VSi (Amm2, no. 38), +1% [001] uniaxial strain; DFT-r2SCAN; density of states within about 0.2 eV of the Fermi level 0.516 states/eV per atom; mean Fermi velocity 4.707 10⁵ m/s
FeCo3 (P4/mmm, no. 123), ε_biax = -1% in the (100) plane; AM05; density of states within about 0.2 eV of the Fermi level 1.104 states/eV per atom; mean Fermi velocity 3.004 10⁵ m/s; spin polarisation near the Fermi level -68.58 %; largest spin moment on one atom 2.555 μB
RbBa2PCl2 (P-6m2); PET-OMat-S (machine-learned potential); shear modulus (Hill average) 9.90 GPa; Young's modulus (Hill average) 25.96 GPa; elastic constant C11 38.74 GPa; elastic constant C12 20.26 GPa; elastic constant C13 10.99 GPa; elastic constant C33 43.80 GPa
ordered NbSe1.5Te0.5 (P-3m1, no. 164), P-3m1 ordered phase, 5% dissimilar pairs; PBE+D3(BJ); energy of formation -0.7 eV/atom
HfSiO4 (P-421m, no. 113); DFT-PBEsol; volume 10 Å³/atom; vs expt.: HfSiO4 (I41/amd): volume = 10.73 Å³/atom (diffraction)
SnGeN2 (Ima2), +0.5% biaxial strain in the (001) plane; PW91; volume 15 Å³/atom
rutile-type ZnF2, -1.5% [001] uniaxial strain; DFT-r2SCAN; calculated smallest direct gap 4.513 eV; vs expt.: unstrained ZnF2 (P42/mnm): band gap = 7.0 eV
Ag2HgBi (F-43m, no. 216); PET-MAD-S 1.6 (machine-learned potential); energy of formation 0.2 eV/atom
SrHfC3N6 (R3, no. 146), strained +0.75% in shear between [0001] and [1-100]; PET-OMAD-S (machine-learned potential); energy relative to the unstrained cell 0.063 meV/atom; shear stress 0.174 GPa
tetragonal BaFe2As2 (I4/mmm), +2.4% biaxial strain in the (001) plane; DFT-PBEsol; lattice constant a 4.012 Å; lattice constant c 12.02 Å; density 6.848 g/cm³; mean distance to the nearest neighbour 2.528 Å; shortest distance from As to its first shell of neighbours 2.313 Å; longest distance from As to its first shell of neighbours 2.313 Å; vs expt.: unstrained BaFe2As2 (I4/mmm): a = 3.963, c = 13.022 Å (powder XRD)
HfZrO4 (P-4m2), +0.5% biaxial strain in the (001) plane; DFT-PBEsol; lattice constant a 3.587 Å; lattice constant c 5.143 Å; density 8.373 g/cm³; mean distance to the nearest neighbour 2.072 Å; shortest distance from Zr to its first shell of neighbours 2.077 Å; longest distance from Zr to its first shell of neighbours 2.077 Å
ordered Si0.25Ge0.75O2 (Immm, no. 71), ε_biax = -3% in the (001) plane; DFT-PBE; calculated smallest direct gap 2.684 eV